## NaBH4S4 [Pc], start: r²SCAN
GW (G0W0@r2SCAN) results
theoretical band gap: 6.30 eV

## YCoB4 [Cmcm]
DFT-r2SCAN results
formation energy: -0.53 eV per atom

## BiCu2NaO4 [Cmcm, No. 63]
DFT-r2SCAN results
theoretical least direct gap: 0.93 eV

## Be4CoRe [F-43m, No. 216]
DFT-r2SCAN results
volume: 9.1 Å³ per atom

## alpha-diboron trioxide
DFT-PBE results
volume: 10.0 Å³ per atom
experiment: volume = 9.05 Å³/atom (diffraction)

## KRa2Nb3O10 [P1]
DFT-HSE06 results
magnetic moment: 0.00 μB per atom

## Ag3Fe3S10Zn4 [Pmm2, No. 25]
DFT-r2SCAN results
volume: 20.4 Å³ per atom

## LiPb2O2Cl [Cm]
r2SCAN+rVV10 results
formation energy: -1.53 eV per atom

## Cl6CrCs2Ni [C2/m, No. 12]
r2SCAN+U results
remark: the magnetic order is undecided
largest atomic moment: 3.45 μB
magnetisation: 0.08 T
lead of parallel spins over the best other order: -9 meV per magnetic atom

## O4TiTl4 [I-4, No. 82]
DFT-HSE06 results
magnetic moment: 0.00 μB per atom

## Ce2O5Th [R-3m, No. 166]
DFT-r2SCAN results
volume: 15.3 Å³ per atom

## Li2CuO2 [Immm]
r2SCAN+rVV10 results
formation energy: -1.58 eV per atom
experiment: formation enthalpy = -780.6 kJ/mol (powder, 298 K, HCl solution calorimetry at room temperature)

## BrCsF4Tl4 [Cmmm, No. 65]
DFT-HSE06 results
theoretical band gap: 3.63 eV

## As2CoCr2Fe [I-42d, No. 122]
DFT-r2SCAN results
density: 7.03 g/cm³
energy above competing phases: 254 meV/atom
cohesive energy: 3.77 eV/atom
states at Fermi level: 0.53 per eV per atom

## CuLiS [Cmcm, No. 63]
DFT-r2SCAN results
density: 2.84 g/cm³
cohesive energy: 3.62 eV/atom

## KRbS [Pnma, No. 62]
r2SCAN+rVV10 results
volume: 31.6 Å³ per atom

## InLaPd [P-62m, No. 189]
DFT-r2SCAN results
magnetic moment: 0.00 μB per atom

## BiCuSr [P63/mmc, No. 194], compare: mixture
RPBE against the same mixture results
energy in RPBE above the mixture of its competing phases: 13 meV per atom

## LiZrSn [P63/mmc]
DFT-r2SCAN results
formation energy: -0.52 eV per atom

## As2Ca2Mn [Ibam, No. 72]
DFT-r2SCAN results
volume: 24.0 Å³ per atom

## NaNb2O4 [Pmm2, No. 25], without spin polarization
DFT-r2SCAN results
theoretical band gap: 0.00 eV

## MnRuF6 [R-3]
DFT-r2SCAN results
largest atomic moment: 4.02 μB
magnetisation: 0.00 T

## EuGeMn2Si [I4mm, No. 107]
DFT-r2SCAN results
formation energy: -0.55 eV per atom

## beryllium silicon nitride [Cc, No. 9]
DFT-r2SCAN results
theoretical least direct gap: 5.45 eV